We ran r2SCAN+rVV10 on the (110) surface of Hf3Fe2In (space group P4/mmm) (12.9 Å film) and found that its work function is 4.4 eV. When LaCo2Pt3 (space group Cmmm) is calculated with DFT-PBEsol, the polycrystalline longitudinal sound velocity is 4.350 km s⁻¹, the transverse sound velocity v$_t$ of the polycrystalline aggregate is 2.229 km s⁻¹ and the Debye characteristic temperature from elastic data is 291.0 K. We ran DFT-r2SCAN on Ga4 Nb1 O16 Ta3 (space group C2) (remark: doubtful) and found that its hole effective mass (harmonic mean over directions) is 2.126 m0. We ran DFT-HSE06 on the (100) surface of In3SbTe2 (space group Immm) (4.3 Å film) and found that its calculated band gap is 0.0 eV. When ordered Hf$_{0.5}$Zr$_{0.5}$O$_2$ (space group I4$_1$/a) is calculated with DFT-r2SCAN, the B$_0$ is 197 GPa. When In substituting for Sn (site 3 of 5) in Sn5Ge9 (space group Imm2) (1 in 10) is calculated with rVV10, the density of states N(E) averaged over approximately E$_F$ ± 0.4 eV is 0.164 states/eV per atom. We ran DFT-HSE06 on an Au1 Ba3(11$\bar{2}$0) slab (space group R$\bar{3}$m) (t$_{film}$ = 6.9 Å) and found that its density of states N(E) averaged over approximately E$_F$ ± 0.2 eV is 1.055 states/eV per atom. When trigonal BaSi2 (space group P-3m1) is calculated with DFT (LDA) (remark: doubtful: it includes the strain energy of another functional's geometry), the formation enthalpy is -0.4 eV atom⁻¹. Experiment gives BaSi2 (Pnma) a formation enthalpy of -140 kJ/mol (powder, Knudsen effusion vapour pressures).